LuYAl2O6 in Fm-3m, no. 225 / GGA-PBEsol / atomic volume 9.8 Å^3/atom
Zn3InAlO6 in R3m, -3.6% uniaxial strain along [1-100] / PET-OMat-S (machine-learned potential) / atomic volume 11.8 Å^3/atom
Ag5CuSn2 in Pmm2, no. 25, -1% uniaxial strain along [010] / GGA-PBE / atomic volume 18.6 Å^3/atom
CdZn2Se3 in P3m1, no. 156, P3m1 order with 17% unlike pairs / MACE-MPA-0+D3(BJ) (machine-learned potential) / atomic volume 24.7 Å^3/atom
2H-LiNbS2 / MACE-MPA-0 (machine-learned potential) / atomic volume 16.0 Å^3/atom; vs measured: volume = 15.49 Å³/atom (diffraction)
YCdInO4 in R3m, no. 160, at 7.5 GPa / r2SCAN+rVV10 / atomic volume 14.2 Å^3/atom
ScInYN3 in P-3m1, no. 164 / GGA-PBE / atomic volume 13.1 Å^3/atom
Mn2ZrTiO6 in R3, no. 146 / rigid-ion Morse (force field) (remark: not the ground state) / atomic volume 11.9 Å^3/atom